DFT results

We ran DFT-HSE06 on cristobalite-type BAsO4 (I-4) (temperature: 300) and found that its BTE-calculated κ_latt in the direction of easiest heat flow at 300 K (DFT-HSE06) is 45.13 W m-1 K-1, its directionally averaged lattice thermal conductivity κL of the isotopically pure crystal at 300 K from the HSE06 phonon BTE is 41.92 W m-1 K-1, its HSE06-BTE ratio of four-phonon to total scattering for heat-conducting modes at T = 300 K is 14.1 %, its phonon mean free path at 50% cumulative lattice thermal conductivity at 300 K (BTE, HSE06) is 79.8 nm, its lattice thermal conductivity along the a axis at 300 K from the Boltzmann transport equation with HSE06 is 45.13 W m-1 K-1 and its κL along b at 300 K (BTE, HSE06) is 45.13 W m-1 K-1.
When RbLaSiO4 (P2_12_12_1) (temperature: 300) is calculated with DFT-HSE06, the BTE-calculated κ_latt in the direction of easiest heat flow at 300 K (DFT-HSE06) is 1.83 W m-1 K-1, the directionally averaged lattice thermal conductivity κL of the isotopically pure crystal at 300 K from the HSE06 phonon BTE is 1.69 W m-1 K-1, the HSE06-BTE ratio of four-phonon to total scattering for heat-conducting modes at T = 300 K is 7.0 %, the phonon mean free path at 50% cumulative lattice thermal conductivity at 300 K (BTE, HSE06) is 12.3 nm, the lattice thermal conductivity along the a axis at 300 K from the Boltzmann transport equation with HSE06 is 1.73 W m-1 K-1 and the κL along b at 300 K (BTE, HSE06) is 1.83 W m-1 K-1.
When 3R-copper(I) gallium oxide (temperature: 300) is calculated with DFT-HSE06, the BTE-calculated κ_latt in the direction of easiest heat flow at 300 K (DFT-HSE06) is 44.77 W m-1 K-1, the directionally averaged lattice thermal conductivity κL of the isotopically pure crystal at 300 K from the HSE06 phonon BTE is 31.69 W m-1 K-1, the HSE06-BTE ratio of four-phonon to total scattering for heat-conducting modes at T = 300 K is 8.6 %, the phonon mean free path at 50% cumulative lattice thermal conductivity at 300 K (BTE, HSE06) is 145.7 nm, the lattice thermal conductivity along the a axis at 300 K from the Boltzmann transport equation with HSE06 is 24.32 W m-1 K-1 and the κL along b at 300 K (BTE, HSE06) is 24.32 W m-1 K-1.
We ran DFT-HSE06 on K2ZnSnTe4 (I-42m) (temperature: 300) and found that its BTE-calculated κ_latt in the direction of easiest heat flow at 300 K (DFT-HSE06) is 1.95 W m-1 K-1, its directionally averaged lattice thermal conductivity κL of the isotopically pure crystal at 300 K from the HSE06 phonon BTE is 1.02 W m-1 K-1, its HSE06-BTE ratio of four-phonon to total scattering for heat-conducting modes at T = 300 K is 15.0 %, its phonon mean free path at 50% cumulative lattice thermal conductivity at 300 K (BTE, HSE06) is 11.6 nm, its lattice thermal conductivity along the a axis at 300 K from the Boltzmann transport equation with HSE06 is 0.53 W m-1 K-1 and its κL along b at 300 K (BTE, HSE06) is 0.53 W m-1 K-1.
We ran DFT-HSE06 on LaZnAlP2O (Pmn2_1) and found that its BTE-calculated κ_latt in the direction of easiest heat flow at 300 K (DFT-HSE06) is 5.03 W m-1 K-1.
We ran DFT-HSE06 on MgGeN2 (magnesium germanium nitride) (Pmc2_1) (temperature: 300) and found that its BTE-calculated κ_latt in the direction of easiest heat flow at 300 K (DFT-HSE06) is 112.17 W m-1 K-1, its directionally averaged lattice thermal conductivity κL of the isotopically pure crystal at 300 K from the HSE06 phonon BTE is 95.57 W m-1 K-1, its HSE06-BTE ratio of four-phonon to total scattering for heat-conducting modes at T = 300 K is 2.0 %, its phonon mean free path at 50% cumulative lattice thermal conductivity at 300 K (BTE, HSE06) is 270.8 nm, its lattice thermal conductivity along the a axis at 300 K from the Boltzmann transport equation with HSE06 is 112.17 W m-1 K-1 and its κL along b at 300 K (BTE, HSE06) is 60.31 W m-1 K-1.
When Cu2ZnSnSeS3 (P1) is calculated with DFT-HSE06, the BTE-calculated κ_latt in the direction of easiest heat flow at 300 K (DFT-HSE06) is 7.65 W m-1 K-1.
We ran DFT-HSE06 on BeNiO2 (P3m1) (temperature: 300, grain: 20) (remark: without scattering by spins) and found that its BTE-calculated κ_latt in the direction of easiest heat flow at 300 K (DFT-HSE06) is 13.59 W m-1 K-1, its directionally averaged lattice thermal conductivity κL of the isotopically pure crystal at 300 K from the HSE06 phonon BTE is 13.40 W m-1 K-1, its lattice thermal conductivity along the a axis at 300 K from the Boltzmann transport equation with HSE06 is 13.59 W m-1 K-1, its κL along b at 300 K (BTE, HSE06) is 13.59 W m-1 K-1 and its HSE06 lattice thermal conductivity κ_lat in the c direction at 300 K from the phonon Boltzmann equation is 11.90 W m-1 K-1.
When BaSnIr2O6 (P63/m) (temperature: 300) is calculated with DFT-HSE06, the BTE-calculated κ_latt in the direction of easiest heat flow at 300 K (DFT-HSE06) is 23.87 W m-1 K-1, the directionally averaged lattice thermal conductivity κL of the isotopically pure crystal at 300 K from the HSE06 phonon BTE is 18.02 W m-1 K-1, the HSE06-BTE ratio of four-phonon to total scattering for heat-conducting modes at T = 300 K is 3.8 %, the phonon mean free path at 50% cumulative lattice thermal conductivity at 300 K (BTE, HSE06) is 58.6 nm, the lattice thermal conductivity along the a axis at 300 K from the Boltzmann transport equation with HSE06 is 23.87 W m-1 K-1 and the κL along b at 300 K (BTE, HSE06) is 23.87 W m-1 K-1.
When BiVO4 (bismuth orthovanadate) (P2_1/c) (temperature: 300) is calculated with DFT-HSE06, the BTE-calculated κ_latt in the direction of easiest heat flow at 300 K (DFT-HSE06) is 1.81 W m-1 K-1, the directionally averaged lattice thermal conductivity κL of the isotopically pure crystal at 300 K from the HSE06 phonon BTE is 1.35 W m-1 K-1, the HSE06-BTE ratio of four-phonon to total scattering for heat-conducting modes at T = 300 K is 17.5 %, the phonon mean free path at 50% cumulative lattice thermal conductivity at 300 K (BTE, HSE06) is 5.8 nm, the lattice thermal conductivity along the a axis at 300 K from the Boltzmann transport equation with HSE06 is 1.11 W m-1 K-1 and the κL along b at 300 K (BTE, HSE06) is 1.15 W m-1 K-1. In experiments on BiVO4 (C2/c), the thermal conductivity is 1.74 W/(m K) (polycrystal, 96% dense, 295 K, laser flash diffusivity with DSC heat capacity).
When LiWOF4 (P4/n) (temperature: 300) is calculated with DFT-HSE06 (remark: without scattering by spins), the BTE-calculated κ_latt in the direction of easiest heat flow at 300 K (DFT-HSE06) is 2.64 W m-1 K-1, the directionally averaged lattice thermal conductivity κL of the isotopically pure crystal at 300 K from the HSE06 phonon BTE is 1.50 W m-1 K-1, the lattice thermal conductivity along the a axis at 300 K from the Boltzmann transport equation with HSE06 is 0.92 W m-1 K-1, the κL along b at 300 K (BTE, HSE06) is 0.92 W m-1 K-1 and the HSE06 lattice thermal conductivity κ_lat in the c direction at 300 K from the phonon Boltzmann equation is 2.64 W m-1 K-1.
We ran DFT-HSE06 on K2TaSbO6 (Fm-3m) (temperature: 300) and found that its BTE-calculated κ_latt in the direction of easiest heat flow at 300 K (DFT-HSE06) is 18.68 W m-1 K-1, its directionally averaged lattice thermal conductivity κL of the isotopically pure crystal at 300 K from the HSE06 phonon BTE is 18.87 W m-1 K-1, its HSE06-BTE ratio of four-phonon to total scattering for heat-conducting modes at T = 300 K is 8.0 %, its phonon mean free path at 50% cumulative lattice thermal conductivity at 300 K (BTE, HSE06) is 40.0 nm, its lattice thermal conductivity along the a axis at 300 K from the Boltzmann transport equation with HSE06 is 18.68 W m-1 K-1 and its κL along b at 300 K (BTE, HSE06) is 18.68 W m-1 K-1.
When ZnGa2GeN4 (I-42m) (temperature: 300) is calculated with DFT-HSE06, the BTE-calculated κ_latt in the direction of easiest heat flow at 300 K (DFT-HSE06) is 92.79 W m-1 K-1, the directionally averaged lattice thermal conductivity κL of the isotopically pure crystal at 300 K from the HSE06 phonon BTE is 100.18 W m-1 K-1, the HSE06-BTE ratio of four-phonon to total scattering for heat-conducting modes at T = 300 K is 3.0 %, the phonon mean free path at 50% cumulative lattice thermal conductivity at 300 K (BTE, HSE06) is 356.3 nm, the lattice thermal conductivity along the a axis at 300 K from the Boltzmann transport equation with HSE06 is 88.89 W m-1 K-1 and the κL along b at 300 K (BTE, HSE06) is 88.89 W m-1 K-1.
We ran DFT-HSE06 on CuBO3 (Pnma) (temperature: 300) and found that its BTE-calculated κ_latt in the direction of easiest heat flow at 300 K (DFT-HSE06) is 4.36 W m-1 K-1, its directionally averaged lattice thermal conductivity κL of the isotopically pure crystal at 300 K from the HSE06 phonon BTE is 3.69 W m-1 K-1, its HSE06-BTE ratio of four-phonon to total scattering for heat-conducting modes at T = 300 K is 36.9 %, its phonon mean free path at 50% cumulative lattice thermal conductivity at 300 K (BTE, HSE06) is 9.6 nm, its lattice thermal conductivity along the a axis at 300 K from the Boltzmann transport equation with HSE06 is 2.90 W m-1 K-1 and its κL along b at 300 K (BTE, HSE06) is 4.36 W m-1 K-1.
When antifluorite dilithium telluride (temperature: 300, grain: 20) is calculated with DFT-HSE06, the BTE-calculated κ_latt in the direction of easiest heat flow at 300 K (DFT-HSE06) is 8.77 W m-1 K-1, the directionally averaged lattice thermal conductivity κL of the isotopically pure crystal at 300 K from the HSE06 phonon BTE is 9.49 W m-1 K-1, the HSE06-BTE ratio of four-phonon to total scattering for heat-conducting modes at T = 300 K is 15.0 %, the phonon mean free path at 50% cumulative lattice thermal conductivity at 300 K (BTE, HSE06) is 36.6 nm, the lattice thermal conductivity along the a axis at 300 K from the Boltzmann transport equation with HSE06 is 8.77 W m-1 K-1 and the κL along b at 300 K (BTE, HSE06) is 8.77 W m-1 K-1.
We ran DFT-HSE06 on TlLaSe2 (R-3m) (temperature: 300) and found that its BTE-calculated κ_latt in the direction of easiest heat flow at 300 K (DFT-HSE06) is 1.15 W m-1 K-1, its directionally averaged lattice thermal conductivity κL of the isotopically pure crystal at 300 K from the HSE06 phonon BTE is 1.00 W m-1 K-1, its HSE06-BTE ratio of four-phonon to total scattering for heat-conducting modes at T = 300 K is 25.2 %, its phonon mean free path at 50% cumulative lattice thermal conductivity at 300 K (BTE, HSE06) is 4.1 nm, its lattice thermal conductivity along the a axis at 300 K from the Boltzmann transport equation with HSE06 is 1.15 W m-1 K-1 and its κL along b at 300 K (BTE, HSE06) is 1.15 W m-1 K-1.